DFT results

Ba4 O9 Ta2 (space group P6_3/m), under uniaxial strain of +2.4% in the [1-100] direction, other dimensions fixed by DFT (r2SCAN) -> total (electronic + ionic) dielectric constant 18
Be1 Cd4 Te5 (space group I-4) by DFT-PBEsol (remark: doubtful) -> total (electronic + ionic) dielectric constant 11
cubic perovskite BaZrO3 by DFT (r2SCAN) -> total (electronic + ionic) dielectric constant 54; vs measured: static permittivity 43 (ceramic, at 1 MHz)
ordered Mg0.25Zn0.75O (space group Pm), -1.5% [001] uniaxial strain by DFT-PBEsol (remark: doubtful) -> total (electronic + ionic) dielectric constant 9
Li2 O8 Ti3 Zn1 (space group P2_13), biaxial ε∥ = +1.6%, (001) plane by DFT (r2SCAN) -> total (electronic + ionic) dielectric constant 32; vs measured: unstrained Li2 O8 Ti3 Zn1 (alloy, P4332): static permittivity 25.6 (microwave dielectric measurement)
O2 Si1 (space group Ia-3d), +1.5% (111) biaxial strain, out-of-plane dimension fixed by DFT-PBEsol -> total (electronic + ionic) dielectric constant 4; vs measured: unstrained O2 Si1 (amorphous): static permittivity 3.78 (298 K)
RbScSSe (space group R3m) by DFT-PBEsol -> total (electronic + ionic) dielectric constant 15
Cs2AgInCl6 double perovskite (space group Fm-3m) by DFT-PBEsol (remark: doubtful) -> total (electronic + ionic) dielectric constant 10